Relaxed structures from a DFT study of Ru on Te's site in TeO2 (P41212)

They can include metastable forms and reference structures, such as a clean host or a free molecule. Learned potentials proposed many of the starting structures, and made any amorphous part.

A periodic cell (O32RuTe15, charge -2), relaxed in HSE06 with forces of up to 0.25 eV/Å left:
48
Lattice="-9.6885 0 0 0 -9.6885 0 -4.8443 -4.8443 7.7035" pbc="T T T"
Te -9.511 -4.739 0.01
O -8.004 -1.225 0.421
O -8.021 -6.056 0.51
O -3.12 -6.008 0.537
O -3.116 -1.16 0.456
O -4.15 -8.426 1.399
O -8.964 -3.652 1.433
O -4.113 -3.55 1.386
O -9.009 -8.439 1.576
Te -7.45 -2.243 1.845
Te -7.577 -7.257 1.923
Te -2.565 -7.131 1.939
Te -2.517 -2.202 1.884
O -10.905 -10.304 2.292
O -10.915 -5.547 2.421
O -6.127 -10.305 2.461
O -6.075 -5.527 2.555
O -8.561 -11.426 3.272
O -3.649 -11.366 3.279
O -8.534 -6.577 3.403
O -3.65 -6.589 3.362
Te -9.807 -9.829 3.786
Te -4.981 -9.823 3.852
Te -9.836 -4.995 3.85
Te -4.989 -4.958 3.923
O -11.432 -8.49 4.344
O -11.406 -3.673 4.296
O -6.512 -8.478 4.428
O -6.584 -3.71 4.424
O -5.469 -10.961 5.246
O -10.361 -10.912 5.163
O -10.395 -6.064 5.284
O -5.456 -6.045 5.43
Te -12.093 -12.414 5.778
Te -11.974 -7.409 5.767
Te -7.044 -7.353 5.826
Te -7.078 -12.3 5.857
O -13.264 -4.168 6.115
O -13.269 -8.993 6.307
O -8.389 -8.954 6.319
O -8.492 -4.12 6.273
O -10.895 -12.861 7.193
O -10.85 -7.963 7.166
O -6.06 -12.842 7.28
O -6.002 -7.959 7.252
Ru -14.383 -14.386 7.689
Te -9.582 -14.356 7.693
Te -9.512 -9.51 7.701

A periodic cell (O32RuTe15, charge -3, net moment 1 μB), relaxed in HSE06 with forces of up to 0.13 eV/Å left:
48
Lattice="-9.6885 0 0 0 -9.6885 0 -4.8443 -4.8443 7.7035" pbc="T T T"
Te -9.546 -4.717 0.001
Ru -9.546 -9.558 0.181
O -7.969 -6.072 0.367
O -3.089 -1.155 0.411
O -3.138 -6.039 0.5
O -8.001 -1.117 0.556
O -4.069 -3.512 1.257
O -4.152 -8.47 1.353
O -8.92 -3.637 1.411
O -8.929 -8.316 1.575
Te -2.562 -2.293 1.804
Te -2.591 -7.169 1.893
Te -7.457 -7.095 1.877
Te -7.412 -2.235 1.905
O -10.756 -10.252 2.146
O -6.119 -5.309 2.129
O -10.962 -5.561 2.436
O -6.134 -10.289 2.547
O -3.62 -11.402 3.208
O -8.519 -11.445 3.327
O -3.738 -6.727 3.281
O -8.449 -6.388 3.312
Te -9.786 -9.819 3.743
Te -5.265 -5.217 3.834
Te -9.879 -4.958 3.838
Te -4.941 -9.817 3.918
O -11.444 -8.488 4.325
O -11.523 -3.809 4.365
O -6.7 -3.73 4.394
O -6.238 -8.417 4.567
O -10.459 -10.958 5.006
O -10.349 -6.115 5.248
O -5.437 -11.039 5.263
Te -11.973 -7.37 5.718
Te -12.155 -12.453 5.803
Te -7.072 -12.346 5.865
Te -6.728 -7.085 5.883
O -8.523 -8.971 6.169
O -8.502 -4.166 6.244
O -13.378 -8.902 6.27
O -13.292 -4.146 6.313
O -5.289 -5.955 6.415
O -10.849 -12.86 7.15
O -10.947 -7.937 7.173
O -6.101 -12.985 7.316
O -6.178 -8.2 7.355
Te -9.524 -9.512 7.588
Te -9.593 -14.398 7.663

A periodic cell (O32RuTe15, charge -4), relaxed in HSE06 with forces of up to 0.14 eV/Å left:
48
Lattice="-9.6885 0 0 0 -9.6885 0 -4.8443 -4.8443 7.7035" pbc="T T T"
Te -9.55 -4.751 0.014
Ru -9.53 -9.587 0.18
O -7.968 -6.083 0.367
O -3.078 -1.145 0.413
O -3.13 -6.05 0.494
O -7.935 -1.171 0.548
O -4.059 -3.509 1.205
O -4.148 -8.47 1.357
O -8.913 -3.66 1.413
O -8.961 -8.261 1.661
Te -2.567 -2.288 1.804
Te -2.574 -7.172 1.888
Te -7.499 -7.106 1.906
Te -7.406 -2.261 1.917
O -6.101 -5.248 2.071
O -10.839 -10.256 2.215
O -10.928 -5.563 2.432
O -6.157 -10.255 2.586
O -3.682 -11.432 3.186
O -8.564 -11.453 3.303
O -3.713 -6.688 3.266
O -8.411 -6.324 3.366
Te -9.809 -9.823 3.761
Te -5.282 -5.168 3.791
Te -4.924 -9.807 3.915
Te -9.873 -4.939 3.85
O -11.457 -8.464 4.35
O -11.523 -3.765 4.32
O -6.707 -3.676 4.369
O -6.198 -8.378 4.554
O -10.481 -10.946 5.043
O -5.452 -10.992 5.279
O -10.383 -6.076 5.262
Te -12.172 -12.473 5.798
Te -12.015 -7.362 5.751
Te -7.088 -12.318 5.863
Te -6.682 -7.104 5.907
O -8.554 -9.003 6.126
O -8.493 -4.179 6.244
O -13.385 -8.921 6.282
O -13.225 -4.213 6.303
O -5.152 -6.156 6.364
O -10.822 -12.853 7.127
O -10.947 -7.954 7.171
O -6.084 -12.913 7.275
O -6.242 -8.28 7.378
Te -9.544 -9.523 7.567
Te -9.595 -14.391 7.659

A periodic cell (O32RuTe15, net moment 4 μB), relaxed in HSE06 with forces of up to 0.25 eV/Å left:
48
Lattice="-9.6885 0 0 0 -9.6885 0 -4.8443 -4.8443 7.7035" pbc="T T T"
Ru -9.23 -9.23 0
Te -9.546 -4.681 0
O -8.082 -1.075 0.443
O -3.098 -6.011 0.514
O -3.123 -1.149 0.512
O -8.074 -6.099 0.593
O -4.18 -8.397 1.393
O -8.987 -3.554 1.391
O -4.15 -3.578 1.411
O -9.048 -8.503 1.706
Te -2.575 -7.13 1.923
Te -2.566 -2.253 1.921
Te -7.491 -2.181 1.867
Te -7.417 -7.105 2.03
O -6.136 -10.341 2.435
O -10.888 -5.577 2.425
O -11 -10.364 2.455
O -6.121 -5.547 2.459
O -8.557 -11.408 3.318
O -3.709 -11.433 3.319
O -3.669 -6.585 3.336
O -8.471 -6.558 3.476
Te -9.852 -9.823 3.826
Te -5.01 -9.855 3.852
Te -9.835 -4.99 3.852
Te -4.98 -5.007 3.88
O -11.401 -3.624 4.228
O -6.587 -8.551 4.383
O -11.429 -8.511 4.368
O -6.563 -3.709 4.385
O -10.392 -10.963 5.247
O -5.498 -10.978 5.271
O -5.52 -6.153 5.252
O -10.422 -6.041 5.281
Te -11.95 -12.261 5.676
Te -7.025 -12.333 5.837
Te -11.974 -7.418 5.781
Te -7.096 -7.41 5.782
O -13.345 -4.203 5.997
O -13.24 -9.023 6.312
O -8.419 -8.994 6.293
O -8.397 -4.144 6.313
O -10.942 -12.918 7.112
O -5.991 -7.966 7.192
O -10.854 -7.941 7.19
O -5.918 -12.926 7.26
Te -9.524 -14.39 7.702
Te -9.516 -9.517 7.702

A periodic cell (O32RuTe15, net moment 2 μB), relaxed in HSE06 with forces of up to 0.15 eV/Å left:
48
Lattice="-9.6885 0 0 0 -9.6885 0 -4.8443 -4.8443 7.7035" pbc="T T T"
Te -4.684 -9.548 0.001
Ru -9.302 -9.303 0
Te -4.674 -4.675 0
O -3.101 -6.011 0.513
O -3.135 -1.157 0.512
O -8.105 -1.112 0.469
O -8.009 -6.035 0.568
O -4.169 -8.409 1.397
O -9.012 -3.568 1.406
O -4.139 -3.577 1.41
O -9.008 -8.456 1.565
Te -2.581 -7.131 1.923
Te -7.499 -2.209 1.873
Te -2.568 -2.249 1.926
Te -7.39 -7.085 1.984
O -6.147 -10.352 2.438
O -10.994 -10.347 2.44
O -10.913 -5.564 2.433
O -6.099 -5.52 2.453
O -8.574 -11.412 3.318
O -3.706 -11.432 3.324
O -3.676 -6.587 3.334
O -8.48 -6.573 3.419
Te -9.852 -9.826 3.829
Te -5.018 -9.861 3.852
Te -9.84 -4.995 3.852
Te -4.982 -5.007 3.876
O -11.417 -3.634 4.285
O -11.431 -8.518 4.37
O -6.587 -8.546 4.379
O -6.568 -3.728 4.385
O -5.509 -10.989 5.267
O -10.364 -10.941 5.253
O -10.41 -6.066 5.272
O -5.502 -6.147 5.266
Te -11.929 -12.234 5.721
Te -7.054 -12.342 5.831
Te -11.976 -7.425 5.782
Te -7.093 -7.411 5.779
O -13.298 -4.163 6.138
O -13.252 -9.013 6.308
O -8.42 -8.983 6.294
O -8.412 -4.168 6.299
O -10.878 -12.853 7.136
O -5.956 -12.949 7.234
O -6 -7.978 7.192
O -10.854 -7.944 7.19
Te -14.392 -9.528 7.702

A periodic cell (O32RuTe15, charge +4), relaxed in HSE06 with forces of up to 0.18 eV/Å left:
48
Lattice="-9.6885 0 0 0 -9.6885 0 -4.8443 -4.8443 7.7035" pbc="T T T"
Te -4.954 -4.719 0.116
Te -9.514 -4.587 0.093
Ru -9.69 -9.396 0.362
O -3.204 -1.096 0.377
O -3.262 -5.748 0.489
O -7.899 -5.874 0.6
O -7.928 -0.852 0.883
O -0.705 -1.043 1.095
O -4.152 -8.275 1.293
O -4.322 -3.474 1.395
O -8.997 -3.397 1.435
O -9.267 -8.283 1.58
Te -2.726 -2.349 1.674
Te -2.619 -6.974 1.774
Te -7.298 -2.191 1.941
Te -7.28 -6.952 1.982
O -5.873 -10.423 2.362
O -10.93 -5.519 2.392
O -5.908 -5.547 2.401
O -3.343 -11.193 3.227
O -3.583 -6.588 3.327
O -8.367 -6.477 3.414
O -8.081 -11.56 3.789
Te -4.912 -9.87 3.847
Te -4.882 -5.073 3.939
Te -9.905 -5.003 3.885
Te -9.719 -9.587 4.406
O -6.67 -8.718 4.389
O -6.554 -4.021 4.47
O -11.599 -3.891 4.504
O -11.375 -8.652 4.567
O -5.44 -11.223 5.05
O -10.399 -11.136 5.201
O -5.376 -6.393 5.184
O -10.354 -6.266 5.199
Te -7.197 -12.244 5.41
Te -11.96 -12.212 5.7
Te -6.996 -7.372 5.654
Te -12.012 -7.345 5.848
O -8.898 -9.117 6.074
O -8.678 -3.984 6.096
O -13.324 -8.891 6.317
O -13.616 -4.511 6.637
O -11.068 -12.763 7.233
O -6.23 -8.116 7.185
O -10.97 -7.866 7.319
O -6.242 -13.445 7.481
Te -9.597 -14.263 7.626

A periodic cell (O32RuTe15, charge +4), relaxed in DD-RSH-CAM with forces of up to 0.20 eV/Å left:
48
Lattice="-9.6885 0 0 0 -9.6885 0 -4.8443 -4.8443 7.7035" pbc="T T T"
Te -4.717 -9.467 0.031
Te -4.632 -4.566 0.043
O -8.738 -1.434 0.29
O -3.103 -1.216 0.382
O -7.905 -6.045 0.538
O -3.18 -5.932 0.592
O -8.932 -8.77 1.126
O -4.089 -8.46 1.422
O -4.165 -3.454 1.447
O -8.947 -3.788 1.48
Te -7.812 -2.258 1.736
Te -2.634 -2.092 1.922
Te -7.471 -7.121 1.984
Te -2.622 -7.003 1.991
O -11.046 -10.276 2.342
O -6.377 -10.183 2.499
O -11.11 -5.438 2.52
O -6.247 -5.763 2.706
O -8.772 -11.426 3.2
O -8.774 -6.757 3.215
O -3.737 -10.808 3.287
O -3.781 -6.575 3.403
Te -9.862 -9.716 3.641
Te -9.885 -5.043 3.844
Te -5.306 -10.034 3.907
Te -5.009 -5.05 3.911
O -11.385 -8.549 4.323
O -6.62 -3.74 4.341
O -11.212 -3.483 4.353
O -5.931 -8.407 4.578
O -10.181 -10.754 5.216
O -5.546 -11.071 5.339
O -10.509 -6.072 5.251
O -5.319 -5.784 5.638
Te -11.55 -11.98 5.704
Te -11.916 -7.471 5.734
Te -7.157 -12.577 5.868
Te -6.984 -7.483 6.043
O -13.252 -9.091 6.315
O -8.309 -8.851 6.349
O -8.399 -4.318 6.284
O -12.956 -4.236 6.263
O -10.598 -12.678 7.132
O -10.805 -7.953 7.131
O -5.89 -13.142 7.17
Ru -14.151 -4.671 7.259
O -5.994 -8.03 7.452
Te -14.285 -9.701 7.701

A periodic cell (O32RuTe15, charge +4, net moment 2 μB), relaxed in DD-RSH-CAM with forces of up to 0.11 eV/Å left:
48
Lattice="-9.6885 0 0 0 -9.6885 0 -4.8443 -4.8443 7.7035" pbc="T T T"
Te -4.726 -9.479 0.022
Te -4.625 -4.564 0.038
O -8.756 -1.446 0.312
O -3.077 -1.222 0.375
O -7.845 -6.045 0.546
O -3.173 -5.93 0.586
O -8.938 -8.68 1.101
O -4.092 -8.466 1.407
O -4.15 -3.448 1.437
O -8.952 -3.823 1.493
Te -7.827 -2.297 1.743
Te -2.635 -2.091 1.925
Te -7.307 -7.024 2.034
Te -2.617 -7.008 1.981
O -11.048 -10.271 2.346
O -6.406 -10.186 2.489
O -11.073 -5.469 2.507
O -6.169 -5.607 2.667
O -8.782 -11.449 3.201
O -8.673 -6.712 3.216
O -3.762 -10.823 3.281
O -3.767 -6.553 3.39
Te -9.899 -9.734 3.693
Te -9.873 -5.05 3.845
Te -5.33 -10.042 3.896
Te -4.93 -4.988 3.938
O -11.408 -8.554 4.325
O -6.594 -3.724 4.343
O -11.246 -3.534 4.375
O -5.917 -8.396 4.555
O -10.242 -10.791 5.226
O -10.489 -6.115 5.231
O -5.591 -11.051 5.346
O -5.289 -5.796 5.603
Te -11.615 -12.04 5.727
Te -11.919 -7.465 5.741
Te -7.199 -12.581 5.852
Te -6.961 -7.488 6.041
O -13.241 -9.099 6.322
O -8.308 -8.845 6.339
O -8.429 -4.339 6.255
O -13.061 -4.173 6.261
O -10.604 -12.701 7.134
O -10.807 -7.95 7.134
O -5.987 -13.18 7.173
Ru -14.23 -4.683 7.314
O -5.972 -8.077 7.433
Te -14.261 -9.734 7.7

A periodic cell (O32RuTe15, charge +3, net moment 1 μB), relaxed in DD-RSH-CAM with forces of up to 0.16 eV/Å left:
48
Lattice="-9.6885 0 0 0 -9.6885 0 -4.8443 -4.8443 7.7035" pbc="T T T"
Te -4.658 -9.503 0.028
Te -4.631 -4.609 0.017
O -8.686 -1.411 0.327
O -3.141 -1.195 0.473
O -7.852 -6.006 0.568
O -3.157 -5.971 0.565
O -8.962 -8.666 1.09
O -4.094 -8.46 1.44
O -4.142 -3.535 1.428
O -8.982 -3.749 1.473
Te -7.762 -2.251 1.775
Te -2.629 -2.19 1.945
Te -7.292 -6.994 2.03
Te -2.622 -7.027 1.983
O -11.114 -10.292 2.447
O -6.31 -10.305 2.451
O -11.074 -5.476 2.52
O -6.142 -5.575 2.645
O -8.752 -11.414 3.215
O -8.651 -6.67 3.226
O -3.796 -11.292 3.313
O -3.774 -6.563 3.381
Te -9.906 -9.73 3.712
Te -5.183 -9.949 3.832
Te -9.859 -5.037 3.841
Te -4.909 -4.958 3.93
O -6.571 -3.703 4.318
O -11.412 -8.533 4.358
O -6.323 -8.377 4.437
O -11.245 -3.515 4.373
O -10.234 -10.784 5.247
O -10.448 -6.106 5.231
O -5.643 -10.955 5.282
O -5.284 -5.786 5.572
Te -11.616 -12.038 5.744
Te -7.13 -12.484 5.804
Te -11.917 -7.447 5.776
Te -7.032 -7.501 5.948
O -13.042 -4.186 6.245
O -13.198 -9.055 6.328
O -8.333 -8.901 6.32
O -8.362 -4.272 6.291
O -5.929 -13.114 7.121
O -10.607 -12.695 7.14
O -10.782 -7.946 7.146
O -5.936 -8.091 7.284
Ru -14.218 -4.674 7.304
Te -14.291 -9.651 7.684

A periodic cell (O32RuTe15, charge +2, net moment 2 μB), relaxed in DD-RSH-CAM with forces of up to 0.18 eV/Å left:
48
Lattice="-9.6885 0 0 0 -9.6885 0 -4.8443 -4.8443 7.7035" pbc="T T T"
Te -4.631 -9.504 0.014
Te -9.458 -4.749 0.011
Te -4.66 -4.642 0.018
O -8.627 -1.37 0.371
O -3.187 -1.189 0.52
O -7.852 -6 0.599
O -3.148 -5.96 0.568
O -8.966 -8.633 1.083
O -4.091 -8.411 1.404
O -4.173 -3.57 1.429
O -8.984 -3.704 1.488
Te -7.683 -2.208 1.832
Te -7.309 -7.008 2.045
Te -2.627 -7.039 1.978
Te -2.654 -2.248 1.954
O -6.304 -10.352 2.483
O -11.111 -10.321 2.47
O -11.08 -5.465 2.527
O -6.154 -5.599 2.682
O -8.678 -6.672 3.229
O -8.715 -11.403 3.255
O -3.805 -11.448 3.312
O -3.772 -6.563 3.377
Te -9.91 -9.739 3.719
Te -5.099 -9.922 3.829
Te -9.86 -5.032 3.845
Te -4.917 -4.959 3.946
O -6.578 -3.7 4.301
O -11.417 -8.538 4.377
O -6.504 -8.413 4.44
O -11.246 -3.525 4.375
O -10.243 -10.793 5.25
O -10.44 -6.106 5.236
O -5.626 -10.997 5.251
O -5.283 -5.794 5.577
Te -11.641 -12.039 5.734
Te -7.084 -12.42 5.772
Te -11.918 -7.452 5.792
Te -7.094 -7.511 5.926
O -13.043 -4.184 6.233
O -8.362 -8.938 6.338
O -8.362 -4.239 6.289
O -13.173 -9.028 6.369
O -5.926 -13.114 7.099
O -10.648 -12.682 7.135
O -5.939 -8.09 7.243
O -10.771 -7.945 7.152
Ru -14.206 -4.66 7.322

A periodic cell (O32RuTe15, charge +1, net moment 3 μB), relaxed in DD-RSH-CAM with forces of up to 0.15 eV/Å left:
48
Lattice="-9.6885 0 0 0 -9.6885 0 -4.8443 -4.8443 7.7035" pbc="T T T"
Te -9.467 -4.721 0.011
O -8.247 -1.291 0.359
O -3.167 -1.197 0.509
O -7.887 -5.997 0.606
O -3.159 -5.979 0.566
O -9.004 -8.616 1.198
O -4.108 -8.427 1.396
O -8.973 -3.65 1.443
O -4.181 -3.573 1.413
Te -7.571 -2.211 1.84
Te -2.647 -2.258 1.942
Te -2.633 -7.06 1.975
Te -7.362 -7.042 2.036
O -11.084 -10.35 2.438
O -6.265 -10.307 2.468
O -11.074 -5.477 2.511
O -6.188 -5.642 2.71
O -8.678 -11.397 3.221
O -8.698 -6.674 3.245
O -3.8 -11.43 3.291
O -3.77 -6.592 3.368
Te -9.894 -9.8 3.728
Te -5.072 -9.884 3.82
Te -9.874 -5.027 3.841
Te -4.971 -4.984 3.981
O -6.561 -3.706 4.338
O -11.416 -8.555 4.373
O -6.492 -8.402 4.44
O -11.308 -3.581 4.373
O -5.599 -10.962 5.23
O -10.299 -10.871 5.215
O -10.428 -6.1 5.236
O -5.359 -5.867 5.578
Te -11.746 -12.124 5.747
Te -7.064 -12.367 5.784
Te -11.934 -7.455 5.772
Te -7.083 -7.466 5.906
O -13.126 -4.142 6.23
O -8.343 -8.941 6.346
O -8.361 -4.203 6.303
O -13.188 -9.026 6.355
O -5.922 -13.008 7.09
O -10.701 -12.728 7.135
O -10.78 -7.96 7.13
O -5.936 -8.03 7.239
Ru -14.235 -14.337 7.468
Te -9.49 -14.349 7.697
Te -9.503 -9.49 7.702

A periodic cell (O32RuTe15, net moment 2 μB), relaxed in DD-RSH-CAM with forces of up to 0.12 eV/Å left:
48
Lattice="-9.6885 0 0 0 -9.6885 0 -4.8443 -4.8443 7.7035" pbc="T T T"
Te -9.511 -4.664 0.004
O -3.126 -5.983 0.55
O -8.137 -1.086 0.522
O -3.136 -1.136 0.515
O -7.993 -5.987 0.574
O -4.139 -8.398 1.372
O -8.996 -3.552 1.392
O -4.128 -3.545 1.379
O -9.015 -8.38 1.501
Te -2.604 -7.095 1.932
Te -7.521 -2.188 1.886
Te -2.591 -2.226 1.908
Te -7.444 -7.086 1.962
O -10.977 -10.346 2.409
O -6.175 -10.355 2.475
O -10.971 -5.554 2.469
O -6.128 -5.556 2.513
O -8.593 -11.405 3.304
O -3.712 -11.4 3.282
O -3.712 -6.593 3.322
O -8.542 -6.569 3.354
Te -9.886 -9.848 3.818
Te -5.034 -9.878 3.852
Te -9.867 -5.022 3.851
Te -5.004 -5.041 3.886
O -11.409 -3.692 4.348
O -11.436 -8.553 4.383
O -6.551 -8.549 4.421
O -6.561 -3.745 4.399
O -10.398 -10.967 5.196
O -5.513 -11.017 5.23
O -10.4 -6.122 5.236
O -5.5 -6.125 5.302
Te -11.927 -12.288 5.743
Te -7.034 -12.362 5.819
Te -11.94 -7.446 5.772
Te -7.068 -7.434 5.799
O -13.219 -4.171 6.199
O -13.24 -8.984 6.332
O -8.388 -8.97 6.324
O -8.394 -4.152 6.313
O -10.829 -12.837 7.131
O -5.927 -12.98 7.178
O -10.826 -7.968 7.154
O -5.979 -7.98 7.191
Te -9.508 -14.357 7.7
Ru -14.16 -14.162 7.701
Te -9.498 -9.497 7.703

A periodic cell (O32RuTe15, charge -1, net moment 3 μB), relaxed in DD-RSH-CAM with forces of up to 0.14 eV/Å left:
48
Lattice="-9.6885 0 0 0 -9.6885 0 -4.8443 -4.8443 7.7035" pbc="T T T"
Te -9.533 -4.648 0.007
O -3.11 -5.989 0.545
O -8.006 -0.995 0.52
O -3.115 -1.118 0.562
O -8.135 -6.033 0.662
O -9.001 -3.489 1.346
O -4.166 -8.38 1.357
O -4.134 -3.559 1.371
O -9.11 -8.395 1.759
Te -2.588 -7.124 1.91
Te -7.496 -2.152 1.87
Te -2.575 -2.22 1.944
Te -7.574 -7.176 2.016
O -10.887 -5.608 2.444
O -11.067 -10.377 2.535
O -6.153 -10.346 2.475
O -6.14 -5.573 2.464
O -8.594 -11.382 3.274
O -3.76 -11.438 3.288
O -3.667 -6.59 3.301
O -8.483 -6.539 3.504
Te -5.023 -5.052 3.823
Te -9.898 -9.865 3.88
Te -5.019 -9.864 3.851
Te -9.851 -5.007 3.852
O -11.376 -3.628 4.199
O -6.587 -8.594 4.413
O -11.432 -8.503 4.401
O -6.538 -3.744 4.427
O -10.413 -10.974 5.247
O -5.505 -10.99 5.231
O -5.533 -6.213 5.176
O -10.455 -6.036 5.263
Te -12.019 -12.416 5.691
Te -6.997 -12.339 5.834
Te -11.968 -7.43 5.796
Te -7.061 -7.416 5.763
O -13.233 -4.265 5.94
O -13.22 -9.011 6.348
O -8.397 -8.979 6.332
O -8.329 -4.158 6.359
O -10.872 -12.979 7.042
O -5.958 -7.959 7.143
O -5.837 -12.851 7.181
O -10.827 -7.953 7.157
Te -9.491 -14.38 7.696
Ru -14.004 -14.005 7.703
Te -9.51 -9.511 7.701

A periodic cell (O32RuTe15, charge -2), relaxed in DD-RSH-CAM with forces of up to 0.27 eV/Å left:
48
Lattice="-9.6885 0 0 0 -9.6885 0 -4.8443 -4.8443 7.7035" pbc="T T T"
Te -9.492 -4.716 0.011
O -7.992 -1.212 0.451
O -3.112 -1.13 0.496
O -8.041 -6.024 0.558
O -3.132 -5.976 0.571
O -4.145 -8.397 1.367
O -8.96 -3.621 1.405
O -4.107 -3.52 1.362
O -9.021 -8.398 1.562
Te -7.612 -7.246 1.925
Te -2.587 -7.104 1.937
Te -7.479 -2.226 1.856
Te -2.54 -2.185 1.895
O -10.948 -10.315 2.348
O -6.148 -10.332 2.49
O -10.937 -5.559 2.453
O -6.084 -5.528 2.569
O -8.591 -11.405 3.243
O -3.682 -11.364 3.259
O -3.661 -6.582 3.341
O -8.553 -6.557 3.379
Te -9.832 -9.848 3.79
Te -5.001 -9.844 3.85
Te -9.852 -5.011 3.85
Te -5.005 -4.986 3.916
O -11.385 -3.694 4.32
O -11.424 -8.502 4.367
O -6.508 -8.513 4.446
O -6.558 -3.737 4.461
O -10.364 -10.918 5.15
O -5.492 -10.985 5.215
O -10.407 -6.087 5.252
O -5.466 -6.085 5.375
Te -12.077 -12.453 5.777
Te -7.081 -12.308 5.846
Te -11.951 -7.427 5.769
Te -7.022 -7.381 5.815
O -13.227 -4.178 6.13
O -13.238 -8.991 6.339
O -8.361 -8.945 6.342
O -8.459 -4.12 6.301
O -10.86 -12.883 7.148
O -10.819 -7.975 7.132
O -6.05 -12.835 7.238
O -5.969 -7.955 7.213
Ru -14.374 -14.377 7.692
Te -9.558 -14.336 7.693
Te -9.483 -9.483 7.701

A periodic cell (O32RuTe15, charge -3, net moment 1 μB), relaxed in DD-RSH-CAM with forces of up to 0.15 eV/Å left:
48
Lattice="-9.6885 0 0 0 -9.6885 0 -4.8443 -4.8443 7.7035" pbc="T T T"
Te -9.516 -4.696 0.007
Ru -9.531 -9.549 0.178
O -7.95 -6.033 0.401
O -3.1 -1.13 0.44
O -3.151 -6.011 0.519
O -7.992 -1.086 0.602
O -4.074 -3.497 1.207
O -4.146 -8.435 1.322
O -8.891 -3.609 1.385
O -8.94 -8.263 1.538
Te -2.614 -2.295 1.797
Te -7.498 -7.078 1.881
Te -2.62 -7.135 1.89
Te -7.434 -2.211 1.924
O -10.778 -10.261 2.163
O -6.13 -5.315 2.166
O -11 -5.561 2.46
O -6.181 -10.272 2.611
O -3.675 -11.425 3.178
O -8.554 -11.441 3.314
O -3.761 -6.699 3.258
O -8.49 -6.363 3.283
Te -9.821 -9.842 3.734
Te -5.262 -5.201 3.821
Te -9.908 -4.981 3.837
Te -4.956 -9.843 3.932
O -11.447 -8.499 4.323
O -11.517 -3.83 4.384
O -6.683 -3.736 4.406
O -6.144 -8.396 4.617
O -10.497 -10.961 4.981
O -10.367 -6.139 5.216
O -5.468 -11.047 5.255
Te -11.957 -7.395 5.707
Te -12.137 -12.489 5.802
Te -7.06 -12.366 5.858
Te -6.657 -7.095 5.907
O -8.517 -9.005 6.163
O -13.356 -8.904 6.289
O -13.251 -4.165 6.334
O -8.474 -4.169 6.262
O -5.23 -6.027 6.47
O -10.82 -12.874 7.106
O -10.92 -7.96 7.127
O -6.08 -12.999 7.265
O -6.166 -8.239 7.352
Te -9.518 -9.507 7.565
Te -9.566 -14.373 7.661

A periodic cell (O32RuTe15, charge -4), relaxed in DD-RSH-CAM with forces of up to 0.15 eV/Å left:
48
Lattice="-9.6885 0 0 0 -9.6885 0 -4.8443 -4.8443 7.7035" pbc="T T T"
Te -9.528 -4.725 0.022
Ru -9.526 -9.589 0.165
O -7.968 -6.05 0.405
O -3.09 -1.119 0.446
O -3.143 -6.015 0.521
O -7.932 -1.164 0.571
O -4.053 -3.482 1.17
O -4.141 -8.437 1.321
O -8.897 -3.635 1.397
O -8.952 -8.247 1.628
Te -2.604 -2.277 1.803
Te -7.533 -7.092 1.904
Te -2.599 -7.141 1.885
Te -7.43 -2.245 1.924
O -6.102 -5.242 2.103
O -10.863 -10.274 2.242
O -10.961 -5.566 2.455
O -6.179 -10.259 2.624
O -3.721 -11.437 3.161
O -3.731 -6.677 3.244
O -8.59 -11.44 3.279
O -8.449 -6.298 3.325
Te -9.837 -9.847 3.751
Te -5.29 -5.165 3.794
Te -9.904 -4.954 3.848
Te -4.941 -9.837 3.923
O -11.517 -3.778 4.34
O -11.453 -8.482 4.362
O -6.698 -3.691 4.389
O -6.145 -8.393 4.596
O -10.491 -10.96 5.021
O -10.4 -6.094 5.23
O -5.472 -11.014 5.259
Te -11.991 -7.387 5.745
Te -12.152 -12.502 5.804
Te -7.08 -12.332 5.854
Te -6.636 -7.122 5.913
O -8.542 -9.028 6.148
O -13.365 -8.917 6.311
O -13.198 -4.211 6.319
O -8.47 -4.174 6.262
O -5.127 -6.191 6.377
O -10.8 -12.874 7.088
O -10.92 -7.969 7.136
O -6.077 -12.914 7.24
O -6.207 -8.28 7.37
Te -9.531 -9.514 7.571
Te -9.568 -14.37 7.656

A periodic cell (O32RuTe15, net moment 4 μB), relaxed in DD-RSH-CAM with forces of up to 0.17 eV/Å left:
48
Lattice="-9.6885 0 0 0 -9.6885 0 -4.8443 -4.8443 7.7035" pbc="T T T"
Ru -9.21 -9.21 0
Te -9.522 -4.655 0.002
Te -4.658 -4.658 -0.001
O -3.129 -1.116 0.541
O -8.092 -1.049 0.478
O -8.076 -6.058 0.627
O -3.114 -5.976 0.551
O -4.17 -8.371 1.362
O -8.984 -3.525 1.365
O -4.141 -3.546 1.377
O -9.05 -8.457 1.679
Te -2.601 -7.104 1.924
Te -7.508 -2.163 1.862
Te -2.595 -2.23 1.922
Te -7.444 -7.083 2.036
O -11.028 -10.373 2.476
O -6.165 -10.352 2.466
O -10.916 -5.593 2.454
O -6.145 -5.553 2.493
O -8.591 -11.388 3.274
O -3.738 -11.423 3.29
O -3.696 -6.58 3.313
O -8.495 -6.55 3.458
Te -9.886 -9.85 3.828
Te -5.033 -9.877 3.852
Te -9.858 -5.013 3.853
Te -5.005 -5.04 3.877
O -11.393 -3.648 4.246
O -6.577 -8.579 4.414
O -11.424 -8.538 4.391
O -6.543 -3.744 4.43
O -10.397 -10.987 5.213
O -5.509 -11.008 5.239
O -5.528 -6.18 5.23
O -10.437 -6.07 5.252
Te -11.928 -12.288 5.67
Te -7.008 -12.351 5.842
Te -11.949 -7.444 5.78
Te -7.073 -7.439 5.783
O -13.299 -4.204 6.024
O -13.214 -9.014 6.343
O -8.388 -8.986 6.327
O -8.369 -4.14 6.339
O -10.901 -12.92 7.077
O -5.893 -12.936 7.225
O -10.819 -7.957 7.153
O -5.959 -7.973 7.163
Te -9.5 -14.366 7.702
